r2SCAN run on BaCu4P2 (C2/m) finished: density of states within about 0.4 eV of the Fermi level = 0.341 states/eV per atom
HSE03 run on GaVO4(110) (Cmcm, orthorhombic), 4.6 Å thick layer (remark: doubtful: it includes the strain energy of another functional's geometry) finished: surface energy = 0.72 J/m2
SG4 run on Au4Ag3Sn2 (C2/m, monoclinic) finished: calculated band gap = 0.00 eV
r2SCAN+rVV10 run on MnNi2S6 (C2/m, monoclinic) finished: largest spin moment on one atom = 3.037 μB
HSE06 run on Na2O (P42/mnm, tetragonal) finished: volume = 16.5 Å³/atom; vs expt.: Na2O (Fm-3m): volume = 14.25 Å³/atom (diffraction)
PET-MAD-S 1.6 (machine-learned potential) run on Cs2RbIn9 (I-4m2, tetragonal) finished: volume = 34.9 Å³/atom
PET-OMat-S (machine-learned potential) run on NbV3As4Te4 (C2, monoclinic) finished: transverse speed of sound in a polycrystal = 2.918 km/s, elastic Debye temperature = 355.4 K
r2SCAN run on K4CuAgSbBi (Cm, monoclinic) finished: transverse speed of sound in a polycrystal = 1.500 km/s, elastic Debye temperature = 153.7 K
LDA run on V5S8 (C2/m, monoclinic), point defect Ga_S (site 2 of 3), 12.5% Ga substitution finished: density of states within about 0.4 eV of the Fermi level = 0.653 states/eV per atom, spin polarisation near the Fermi level = 11.08 %, net spin moment of the cell = 1.618 μB, largest spin moment on one atom = 1.441 μB
r2SCAN run on Sc2Ni2Zn, (010)-oriented slab, slab thickness of about 8 Å, indexed in the ordered cell, Ni atoms nearest the surface replaced with Ir finished: density of states within about 0.2 eV of the Fermi level = 0.607 states/eV per atom
PET-OMat-S (machine-learned potential) run on Cu3Al4 (R3m, rhombohedral) finished: elastic constant C44 = 37.83 GPa, Poisson's ratio (Hill average) = 0.349, longitudinal speed of sound in a polycrystal = 5.525 km/s, transverse speed of sound in a polycrystal = 2.657 km/s, elastic Debye temperature = 368.2 K
PET-OMat-S (machine-learned potential) run on TaPtAl (F-43m, cubic) finished: bulk modulus = 165 GPa
HISS run on AmP(110) (Fm-3m, cubic), 11.9 Å thick layer (remark: doubtful: it includes the strain energy of another functional's geometry) finished: surface energy = -0.22 J/m2
PBEsol run on Ta4Mn5Al (P4/mmm), neutral Al vacancy, 40-atom cell (remark: doubtful) finished: net spin moment of the cell = 9.461 μB
r2SCAN run on Sc6Ga2N (Fm-3m, cubic), point defect Ge_Ga, substituted fraction x = 1/8 finished: density of states within about 0.4 eV of the Fermi level = 0.879 states/eV per atom
MACE-MPA-0 (machine-learned potential) run on SrAgO2 (P4/mmm, tetragonal), point defect V_Sr⁰, 32-atom supercell, referenced to the pure elements finished: formation energy = 6.24 eV